Computed values

According to PET-OMat-S (machine-learned potential), Cd5SnS3TeSe2 in Cm, monoclinic has a formation energy from the elements of -0.44 eV atom⁻¹. Experiment gives Co3Mo (P63/mmc) a volume of 11.69 Å³/atom (diffraction). At the DFT (PBEsol) level, Co3Mo in R-3m, rhombohedral shows a volume per atom of 11.1 Å3/atom. According to PBEsol+U, Ga2ZnS2TeSe in P1, triclinic has a volume per atom of 23.3 Å3/atom. According to r2SCAN meta-GGA, PdSiSe in Pca21, orthorhombic has a calculated density of 6.609 g/cc, a mean nearest-neighbour (NN) spacing of 2.366 Å, a cell parameter a of 5.961 Å, a cell parameter along the b axis of 6.101 Å, a unit-cell edge length c of 5.900 Å and a mean distance d_avg of the 4 nearest atoms from the Se site of 2.544 Å.